DFT results

Q: What does PBE give for Ca2AlBiO6 (Fm-3m) (on the lattice of Sr2AlBiO6) (remark: doubtful: the gap is so narrow that the bands may be crossed or inverted)?
A: The calculated smallest direct gap is 0.105 eV.

Task: estimate the HSE06@PBE result for trigonal GaBN2 (P3m1) (+1.6% biaxial strain in the (0001) plane).
Answer: calculated smallest direct gap 4.497 eV

Q: What does PBE0 give for Ga4PAsSb2 (Cm) (-3% biaxial strain in the (001) plane)?
A: The calculated smallest direct gap is 1.386 eV.

Task: estimate the r2SCAN result for orthorhombic NbYO4 (Cmmm).
Answer: calculated smallest direct gap 2.932 eV
In experiments on NbYO4 (monoclinic fergusonite, C2/c), the band gap is 4.55 eV (powder, UV-vis diffuse reflectance).

Q: What does B3LYP give for cubic ScK3Cl6 (Fm-3m)?
A: The calculated smallest direct gap is 5.920 eV.

Task: estimate the HSE06@PBE result for monoclinic W2AgLaO8 (C2/m) (-3% biaxial strain in the (001) plane).
Answer: calculated smallest direct gap 4.759 eV

Q: What does HSEsol give for tetragonal ordered In0.5Al0.5P (P-4m2)?
A: The calculated smallest direct gap is 2.054 eV.
As measured, In0.5Al0.5P (alloy, F-43m) has a smallest direct gap of 2.69 eV (film, 5 K).

Q: What does PBEsol give for cubic CdSr3F8 (Pm-3m)?
A: The calculated smallest direct gap is 4.727 eV.

Q: What does HSE06@PBE give for Tl3NbS2Se2 (Fmm2)?
A: The calculated smallest direct gap is 2.394 eV.

Task: estimate the GW (G₀W₀@PBE) result for cubic PbCsBr3 (Pm-3m).
Answer: calculated smallest direct gap 2.503 eV

Task: estimate the vdW-DF-C09 result for cubic InLiCs2Cl6 (Fm-3m).
Answer: calculated smallest direct gap 2.591 eV

Q: What does r²SCAN+D4 give for In3SbS3 (R3c)?
A: The calculated smallest direct gap is 1.346 eV.